First-principles data

Within WC, YbGa2Al2 (I4/mmm) is found to have a density of states within about 0.2 eV of the Fermi level of 0.439 states/eV per atom. Within DFT-LDA, silicon(IV) chloride (I-43m) (at 1.5 gigapascals) is found to have a volume of 25.7 Å³ per atom. MgCd3STe3 (R3m) was studied in DFT (PBEsol), where its hole mass (harmonic mean over directions) equals 0.184 m_e, its shear modulus (Hill average) equals 13.62 GPa, its Young's modulus (Hill average) equals 36.96 GPa, its elastic constant C11 equals 65.25 GPa and its elastic constant C12 equals 32.99 GPa. BeHg4S5 (R3m) was studied in r2SCAN meta-GGA (remark: doubtful: the gap is so narrow that the bands may be inverted), where its hole mass (harmonic mean over directions) equals 0.110 m_e. Within M05, C6H10Cl4N4Pt (P-1) (at 1.5 gigapascals) is found to have a calculated smallest direct gap of 5.346 eV. TaCuTe2 (P21/m) was studied in OFR2, where its density of states within about 0.2 eV of the Fermi level equals 0.302 states/eV per atom. Within rVV10, C2H9N4S4P (Cc) is found to have a formation energy of -0.24 eV per atom. zirconium monosulfide (P6_3/mmc) was studied in HSE06 hybrid DFT, where its volume equals 17.4 Å³ per atom. As measured, ZrS (P4/nmm) has a volume of 19.88 Å³/atom (diffraction). Within PET-OMat-S (machine-learned potential), ZrCrRh2 (Pmmm) is found to have a shear modulus (Hill average) of 64.24 GPa, a Young's modulus (Hill average) of 170.4 GPa, a highest zone-centre vibration of the computed cell of 217.6 cm⁻¹, a Poisson's ratio (Hill average) of 0.326, a longitudinal speed of sound in a polycrystal of 5.231 km/s and a transverse speed of sound in a polycrystal of 2.656 km/s. Within DFT (PBEsol), Rh3Co4Ru (Cm) is found to have a lattice constant a of 16.81 Å, a lattice constant b of 2.597 Å, a lattice constant c of 4.390 Å, a density of 11.21 g/cm³, a mean distance to the nearest neighbour of 2.518 Å and a β of the conventional cell of 93.51 °. Sb3Te3O (P6_3/m) was studied in MS2 (remark: doubtful), where its density of states within about 0.4 eV of the Fermi level equals 0.345 states/eV per atom. La2PtAu (Pmc21) was studied in HSE06 hybrid DFT, where its density of states within about 0.2 eV of the Fermi level equals 0.650 states/eV per atom. Within DD-r2SCANH, PbZnTe2 (R3m) (-2% biaxial strain in the (0001) plane) is found to have a calculated band gap of 1.40 eV. Within PET-OMAD-S (machine-learned potential), Y2Cu4Pb5 (I4/mmm) (remark: doubtful: the cell is unstable against strain in DFT) is found to have an elastic constant C11 of 96.99 GPa, an elastic constant C12 of 43.37 GPa, an elastic constant C13 of 43.94 GPa, an elastic constant C33 of 95.06 GPa and an elastic constant C44 of -11.92 GPa. ZrCo2Ge3 (I4/mmm) was studied in BEEF-vdW, where its calculated band gap equals 0.00 eV. LiGaSe2 (Ibam) was studied in r2SCAN+D3(BJ), where its volume equals 22.0 Å³ per atom. Experimentally, LiGaSe2 (Pna21) has a volume of 22.98 Å³/atom (diffraction). Ti5In4Ge (P4/mmm) was studied in MACE-MPA-0 (machine-learned potential), where its lowest optical phonon at the zone centre (negative if imaginary) equals 48.05 cm⁻¹. Within HISS, SrMnBi2 (I-4m2) (at 1.5 gigapascals) is found to have a magnetic moment of 0.00 μB per atom. Nb3Mo3SnGe (R3) was studied in HSE06 hybrid DFT, where its density of states within about 0.2 eV of the Fermi level equals 0.289 states/eV per atom, its shear modulus (Hill average) equals 113.5 GPa, its Young's modulus (Hill average) equals 290.7 GPa, its elastic constant C11 equals 367.5 GPa, its elastic constant C12 equals 141.5 GPa and its elastic constant C13 equals 154.0 GPa. Ti3Pd2PtGe2Si (Amm2) (+2% uniaxial strain along [001]) was studied in r2SCAN meta-GGA, where its volume equals 15.4 Å³ per atom. Within r2SCAN meta-GGA, lutetium sesquioxide (Cmcm) is found to have a formation energy of -3.77 eV per atom. In experiments on Lu2O3 (cubic, Ia-3), the formation enthalpy is -1878.2 kJ/mol, or -3.8932 eV/atom (298 K). Within HSE06 hybrid DFT, Ti2AlC MAX phase is found to have a formation energy of -0.85 eV per atom. Within HSE06 hybrid DFT, C10H24N2NiO6 (C2) (at 2 gigapascals) is found to have a calculated band gap of 5.53 eV. hexagonal Ge2Bi2Te5 ((0001) in-plane biaxial strain of -0.8%) was studied in DFT-LDA, where its volume equals 29.5 Å³ per atom. Within r2SCAN meta-GGA, Ti8Ir (I4/mmm) is found to have a formation energy of -0.20 eV per atom. Pb5ZnS2Te4 (Cm) was studied in DFT (PBEsol), where its calculated smallest direct gap equals 0.558 eV. Within HSE06 hybrid DFT, HgZn4S2Te3 (Cm) is found to have a formation energy of -0.61 eV per atom. Within DFT (PBEsol), LaAgInGa2 (Imm2) is found to have a density of states within about 0.2 eV of the Fermi level of 0.262 states/eV per atom. Within r2SCAN meta-GGA, Ta5Nb3N6 (C2/m) is found to have a lattice constant a of 6.186 Å, a lattice constant b of 8.612 Å, a lattice constant c of 6.201 Å, a density of 12.74 g/cm³, a mean distance to the nearest neighbour of 2.162 Å and a β of the conventional cell of 90.12 °. Within r2SCAN meta-GGA, MgHg2ZnTe4 (P-4m2) (+0.5% uniaxial strain along [001]) is found to have an electron effective mass of 0.07 electron masses. WC-type ruthenium monoboride was studied in optB88-vdW, where its density of states within about 0.2 eV of the Fermi level equals 0.291 states/eV per atom and its mean Fermi velocity equals 6.384 10⁵ m/s. Within DFT-LDA, TaCr7 (I4/mmm) (at 6 gigapascals) is found to have a density of states within about 0.2 eV of the Fermi level of 0.629 states/eV per atom.